Calculated properties

We ran PET-OMat-S (machine-learned potential) on trigonal silver gallium disulfide (P3m1) (uniaxially strained by +3% along [11-20], zero transverse strain) and found that its E_strained − E_unstrained is -0.352 meV per atom and its σ (uniaxial, tension positive) is 0.737 GPa.
When Li2CdSiTe4 (P1) is calculated with SevenNet-0 (machine-learned potential), the bulk modulus K is 14 GPa.
We ran DFT (LDA) on NiAl2 (C2/m) (+0.75% biaxial strain in the (100) plane) and found that its volume is 13 Å³ per atom.
When Ir7Hg (Fm-3m) (-1.5% biaxial strain in the (111) plane) is calculated with DFT (PBEsol), the mean density of states in a window of roughly ±0.2 eV centred on EF is 1.016 states/eV per atom, the E_strained − E_unstrained is 14.67 meV per atom and the mean in-plane stress σ∥ (positive = tensile) is -11.03 GPa.
When tetragonal C4 Ge1 Pb4 Sn1 (I-4) is calculated with r2SCAN+D3(BJ), the volume is 20 Å³ per atom.
We ran optB88-vdW on Sr3Au2Sn3Pb (P-1) (P1 order with 0% unlike pairs) and found that its mean density of states in a window of roughly ±0.4 eV centred on EF is 0.402 states/eV per atom.
We ran GW (G₀W₀@r2SCAN) on rhombohedral Al2 Ba1 O6 Zr1 (R32) and found that its calculated bandgap is 4.9 eV.
We ran MACE-MPA-0 (machine-learned potential) on monoclinic C4 Ge5 Si7 (Pm) (+2% uniaxial deformation along [001]) and found that its E_strained − E_unstrained is 1.987 meV per atom and its σ (uniaxial, tension positive) is 2.056 GPa.
When CuWSe4 (P2/c) is calculated with DFT (LDA), the volume is 20 Å³ per atom.
When hexagonal As1 Cs2 P1 Zn2 (P-6m2) is calculated with DFT (PBEsol), the median photon energy of the optical transitions is 3.187 eV.
When triclinic C28H18N6 (P-1) is calculated with rVV10, the lattice parameter a is 6.880 angstrom, the lattice parameter b is 8.393 angstrom, the lattice parameter c is 9.809 angstrom, the ρ_calc is 1.451 g/cc, the mean NN distance is 1.169 angstrom and the shortest bond length from C to its first coordination sphere is 1.087 angstrom. When it is measured, a = 7.045, c = 9.768 Å (single crystal, 273 K, single-crystal X-ray diffraction, on the paper's own axes).
When C7H5P (Pc) is calculated with HSE06+D3, the average distance from the P site to its 2 nearest neighbors is 1.718 angstrom.